DFT results

Experimentally, LaCo2P2 (I4/mmm) at ambient pressure has a band gap of 0 eV (a metal, no gap).
Task: estimate the MN15-L result for ThCr2Si2-type LaCo2P2 [I4/mmm] (at 4 GPa).
Answer: calculated energy gap 0.00 eV

Task: estimate the GGA-PBEsol result for In3AlSb4 [Pm, no. 6] (remark: doubtful: the gap is so narrow that the bands may be crossed or inverted).
Answer: calculated energy gap 0.04 eV

Task: estimate the HISS result for HfMo3C4 [Cmmm, no. 65].
Answer: calculated energy gap 0.00 eV

Q: What does HSE06 hybrid DFT give for PdNi2Zn [P4/mmm]?
A: The calculated energy gap is 0.00 eV.

Q: What does QSGW give for KInO2 [R-3m, no. 166]?
A: The calculated energy gap is 5.08 eV.

Q: What does HSE06 hybrid DFT give for Al4PAsSb2 [R3m] (+3.6% shear strain between [1-100] and [11-20])?
A: The calculated energy gap is 0.95 eV.

Q: What does GFN1-xTB (tight binding) give for germanium-IV?
A: The calculated energy gap is 0.00 eV.

Q: What does r2SCAN50 give for AlSiCN [P3m1] (+2.4% biaxial strain in the (0001) plane)?
A: The calculated energy gap is 7.23 eV.

As measured, unstrained PtCoO2 (delafossite 3R, R-3m) has a band gap of 0 eV (metallic, no gap).
Task: estimate the GGA-PBEsol result for PtCoO2 delafossite (shear strain of +1.5% between the [1-100] and [11-20] directions).
Answer: calculated energy gap 0.00 eV

Task: estimate the GGA-PBEsol result for Pb4Se3Te [Pmmm, no. 47] (remark: doubtful: the gap is so narrow that the bands may be crossed or inverted).
Answer: calculated energy gap 0.02 eV

Q: What does r2SCAN+rVV10 give for Mg2Pt2Ga [C2/m, no. 12]?
A: The calculated energy gap is 0.00 eV.

Q: What does HSE06 hybrid DFT give for Li2TiN2 [P-3m1, no. 164]?
A: The calculated energy gap is 1.90 eV.

Experimentally, unstrained V3Ge (A15, Pm-3n) has a band gap of 0 eV (a metal, no gap).
Task: estimate the TM result for A15-type V3Ge ([001] axis strained uniaxially by -0.5%).
Answer: calculated energy gap 0.00 eV

Q: What does r2SCAN meta-GGA give for Ti4Ni4In2BiSb [I-4, no. 82] ((001) plane strained biaxially by -1.5%, remaining dimensions unchanged)?
A: The calculated energy gap is 0.51 eV.

Experiment gives unstrained Mg2PN3 (Cmc21) a band gap of 5.0 eV (powder, diffuse reflectance).
Task: estimate the HSE06 hybrid DFT result for Mg2PN3 [Cmc21, no. 36] ([001] axis strained uniaxially by +1%).
Answer: calculated energy gap 5.07 eV

Task: estimate the HSE06 hybrid DFT result for Ga2Al4P3As3 [Pmm2, no. 25].
Answer: calculated energy gap 2.04 eV

Task: estimate the r2SCAN meta-GGA result for Ba2Ag5BiSe3S3 [Cm, no. 8].
Answer: calculated energy gap 1.34 eV

Q: What does r2SCAN meta-GGA give for Hf2Zr2CN3 [Cmmm, no. 65]?
A: The calculated energy gap is 0.00 eV.

Q: What does HSE06 hybrid DFT give for ErGeS [P4/nmm, no. 129]?
A: The calculated energy gap is 0.00 eV.

Task: estimate the HSE06 hybrid DFT result for InAl3N4 [Amm2, no. 38].
Answer: calculated energy gap 3.18 eV

Q: What does WC give for CuTl3Sb2Te2 [P-4m2]?
A: The calculated energy gap is 0.00 eV.

Q: What does RS-DDH give for NaLiS [P42/mmc]?
A: The calculated energy gap is 4.95 eV.

Q: What does rSCAN give for AlBN2 [R3m, no. 160] (shear strain of +1.5% between the [1-100] and [0001] directions)?
A: The calculated energy gap is 3.48 eV.

Q: What does WC give for GeSi2 [I-4m2, no. 119] (ε_biax = -2% in the (001) plane)?
A: The calculated energy gap is 0.23 eV.

Task: estimate the optB88-vdW result for Zr2PdAu3 [P4mm, no. 99].
Answer: calculated energy gap 0.00 eV

Task: estimate the HSE06 hybrid DFT result for CsPbInCl6 [P312] (-0.8% uniaxial strain along [11-20]).
Answer: calculated energy gap 4.59 eV

Q: What does GGA-PBEsol give for SiC2N4 [Pn-3m, no. 224] (P = 2 GPa)?
A: The calculated energy gap is 4.26 eV.

In the lab, Sc2Se3 (Fddd) shows a band gap of 2.13 eV.
Q: What does GGA-PBEsol give for scandium sesquiselenide (Sc2Se3) [R-3, no. 148]?
A: The calculated energy gap is 0.80 eV.

Task: estimate the DSH result for Cs2PbSe2O8 [R-3m, no. 166].
Answer: calculated energy gap 7.06 eV

Task: estimate the HSE06 hybrid DFT result for GeBi2S4 [R-3m, no. 166] (P = 1.5 GPa).
Answer: calculated energy gap 1.04 eV

Task: estimate the r2SCAN+D3(BJ)-ATM result for lutetium orthoaluminate (LuAlO3) [Imma, no. 74].
Answer: calculated energy gap 5.23 eV

Q: What does GGA-PBEsol give for WNi2Al [P63/mmc, no. 194]?
A: The calculated energy gap is 0.00 eV.